Calculated properties

DFT-HSE06 gives Ca₂FePbO₆ in I4/m (with the lattice vectors of Sr₂FePbO₆) a mean density of states in a window of roughly ±0.2 eV centred on EF of 0.061 states/eV per atom, a spin polarization around the Fermi energy of 72.88 % and a maximum local spin moment of 3.492 μB.
PET-MAD-S 1.6 (machine-learned potential) gives FrRb₂TaTe₄ in P-42c (ordered P222 structure with 33% unlike-atom pairs) a volume per atom of 45.8 Å³/atom.
DFT-PBEsol gives Sc₄C₃ in I-43d (+1.5% biaxial strain parallel to (001), zero out-of-plane strain) an E_strain of 4.952 meV atom⁻¹ and an avg. in-plane stress (+ = tension) of 4.055 GPa.
DFT-HSE06 predicts that M-type lutetium orthotantalate in C2/c (-1% equibiaxial strain in (100)) has a calculated bandgap of 5.65 eV.
DFT-PBEsol gives Pb2ZrSnO6 in Pmm2 (+2% biaxial strain in the (001) plane, other dimensions held) an E_strain of 11.57 meV atom⁻¹ and an avg. in-plane stress (+ = tension) of 6.283 GPa.
DFT-PBEsol gives Hf2Zr2CrN5 in Immm (spins ferromagnetic) a volume per atom of 11.1 Å³/atom.
DFT-r2SCAN gives CuPdNi₂Al₂ in Amm2 a formation energy of -0.44 eV atom⁻¹.
DFT-r2SCAN gives Fe₇Ru in Fm-3m a ρ of 8.123 g/cm³, an avg. NN distance rNN of 2.610 Å, a cell parameter a of 7.382 Å and a mean bond length between the Ru site and its 12 nearest neighbours of 2.610 Å.
BEEF-vdW gives Sc₂CrNi₉ in P4/mmm (uniaxial strain ε = +1% along [001]) a mean density of states in a window of roughly ±0.4 eV centred on EF of 1.012 states/eV per atom, a spin polarization around the Fermi energy of 33.26 %, a maximum local spin moment of 1.739 μB, an E_strain of 0.538 meV atom⁻¹ and a uniaxial tensile stress (negative in compression) of 1.427 GPa.
In the lab, C9H3Cl2NO2S (C2/c) shows a = 18.03 Å (single crystal, 120 K, single-crystal X-ray diffraction, on the paper's own axes). HSE06+D3 predicts that C₉H₃Cl₂NO₂S in C2/c (1.5 GPa) has a cell parameter a of 17.71 Å, a b of 5.657 Å, a c of 18.56 Å, a ρ of 1.978 g/cm³, an avg. NN distance rNN of 1.316 Å and a min. C–1NN distance of 1.074 Å.
DFT (LDA) gives HgRu₂P in Cmcm a mean density of states in a window of roughly ±0.2 eV centred on EF of 0.790 states/eV per atom.
DFT-PBEsol gives Cs2Rb2KCuSb2 in R-3m (+2% biaxial strain in the (10-10) plane) an electron effective mass of 0.18 m₀.